Calculations on HgSb2Se2Cl2 (No. 12) with DFT-PBEsol yield an energy of formation of -0.44 eV/atom.

With DFT-PBEsol, we obtain for TaNb3C3 (No. 160) an energy of formation of -0.61 eV/atom.

With TM, we obtain for Cu7Si (No. 225) an energy of formation of -0.08 eV/atom.

Calculations on NbNiSi (No. 186) with PET-OMat-S (machine-learned potential) yield an energy of formation of -0.57 eV/atom.

Calculations on LiScSeTe (No. 160) with DFT (r2SCAN) yield an energy of formation of -1.60 eV/atom.

With DFT (r2SCAN), we obtain for Rb2Ga2SiGe (No. 187) an energy of formation of -0.21 eV/atom.

Calculations on ZrHfRu2 (No. 123) with optB88-vdW yield an energy of formation of -0.78 eV/atom.

With rVV10, we obtain for Nb3Se2 (No. 139) an energy of formation of -0.56 eV/atom.

Experimentally, ZrSi (phase not stated) has a formation enthalpy of -148 kJ/mol. Calculations on zirconium monosilicide (No. 63) with optB88-vdW (remark: doubtful: it includes the strain energy of another functional's geometry) yield an energy of formation of -0.50 eV/atom.

With rev-vdW-DF2, we obtain for Hf2S4Br3Cl (P1) (remark: doubtful: it includes the strain energy of another functional's geometry) an energy of formation of -1.43 eV/atom.

With vdW-DF2, we obtain for K2Y2Se3S (Cm) an energy of formation of -2.02 eV/atom.

With DFT (LDA), we obtain for ZrHfGa6 (P4/mmm) an energy of formation of -0.47 eV/atom.

Calculations on Mg3Zn2Ag3 (No. 189) with TPSS (remark: doubtful: it includes the strain energy of another functional's geometry) yield an energy of formation of -0.08 eV/atom.

Calculations on PtGeTe (No. 198) with DFT-PBEsol yield an energy of formation of -0.49 eV/atom.

Calculations on chromium diselenide (No. 205) with hybrid DFT (HSE06) yield an energy of formation of -0.56 eV/atom.

Calculations on Be2GeSiP4 (No. 82) with DFT-PBEsol yield an energy of formation of -0.33 eV/atom.

With r²SCAN+D3(BJ), we obtain for GeS2O8 (No. 12) an energy of formation of -1.35 eV/atom.

Calculations on HgZn2SSe2 (Imm2) with DFT (r2SCAN) yield an energy of formation of -0.64 eV/atom.

With rVV10, we obtain for Y4O4IBr3 (No. 8) an energy of formation of -3.13 eV/atom.

Calculations on MnAsS4 (No. 12) with MS-PBEl (remark: doubtful: it includes the strain energy of another functional's geometry) yield an energy of formation of -0.28 eV/atom.

Calculations on TiIrGe (P63/mmc) with PET-OMAD-S (machine-learned potential) yield an energy of formation of -0.70 eV/atom.

When CuSbSe2 (Pnma) is measured, the formation enthalpy is -98.49 kJ/mol (powder, 298 K, EMF). Calculations on příbramite (CuSbSe2) (Pnma) with DFT (r2SCAN) yield an energy of formation of -0.25 eV/atom.

Calculations on Hf2Nb2CN3 (Pmmm) with DFT (LDA) (remark: doubtful: it includes the strain energy of another functional's geometry) yield an energy of formation of -1.65 eV/atom.

Calculations on Ti2ZnGa (P4/mmm) with DFT-PBEsol yield an energy of formation of -0.40 eV/atom.